A neutral missing O atom (v_O) in MnHfO3 (space group R3c, rhombohedral) was studied in r2SCAN+U, where its vacancy-induced change in total magnetic moment equals 0.00 μB.
In the lab, KTeOF3 (P21) shows a volume of 20.70 Å³/atom (diffraction). Within HSEsol, KTeOF3 (space group Pm, monoclinic) is found to have an atomic volume of 18.2 Å^3/atom.
BaHgSe2 (space group Pca21) was studied in DFT (r2SCAN), where its electronic contribution to the dielectric constant from r2SCAN equals 6.29.
Within DFT (r2SCAN), the (211) face of chalcopyrite lithium indium diselenide is found to have a surface energy per unit area of 0.58 J m-2.
La4AlN3 (space group P4/nmm, tetragonal) was studied in DFT (r2SCAN), where its γ (most stable face and termination) equals 0.58 J m-2 and its electron work function for the energetically most favorable surface orientation and termination equals 2.39 eV.
TlCu7Al6O14 (space group R-3, rhombohedral) was studied in DFT (r2SCAN), where its formation energy per atom equals -2.00 eV/atom.
The (001) face of Mn15ReN16 (space group Im-3m, cubic) (slab: large) was studied in learned potential, on a structure that it relaxed and DFT didn't, where its machine-learning force field (MLFF) adsorption energy ΔE_ads of N at a geometry relaxed only with the MLFF equals -0.44 eV, its machine-learning force field (MLFF) adsorption energy ΔE_ads of O at a geometry relaxed only with the MLFF equals -0.35 eV and its E_ads(N) − E_ads(O) from an MLIP (MLIP-relaxed structure, no DFT relaxation) equals -0.09 eV.
Within DFT-PBEsol, Mn2Rh2Sb (space group P4/nmm, tetragonal) is found to have a formation energy per atom of -0.14 eV/atom.
Rb5Gd2Sc3O10 (space group P2/c) was studied in hybrid DFT (HSE06), where its calculated smallest direct gap equals 4.80 eV and its calculated band-gap energy (incl. SOC) equals 4.76 eV.
Within r2SCAN+U, NaLaCo2O5 (space group P21/m) (no spin) is found to have a mass density of 5.91 g/cc.
The (10-11) surface of MgTa36Si17C18 (space group P-6m2) was studied in DFT (r2SCAN), where its surface energy per unit area equals 2.31 J m-2.
NaBa4Sb3 (space group Pnma, orthorhombic) was studied in r2SCAN+rVV10, where its magnetic moment equals 0.00 μB/atom.
Within PBEsol against the same mixture relaxed again, PrNiRhAs2 (space group P4/nmm) (compare: mixture) is found to have a PBEsol energy relative to the mixture of competing phases of -78 meV/atom.
Within DFT (r2SCAN), Ni3Al2 (space group I4/mmm, tetragonal) is found to have a bulk elastic modulus of 184 GPa.
ZrSiO (space group P4/nmm, tetragonal) was studied in DFT-PBEsol, where its atomic volume equals 13.0 Å^3/atom.
In the lab, Y2Ir2O7 (Fd-3m) shows a band gap of 0.4 eV (optical conductivity at low temperature). yttrium iridate (space group Fd-3m, cubic) (double counting: following, kelvin: 1000, wavelength: 633) was studied in r2SCAN+DMFT at 1000 K with no U on the anions, where its paramagnetic gap from the DMFT optics calculation equals 0.0 eV and its reflectivity at 633 nm (DMFT) equals 10 %.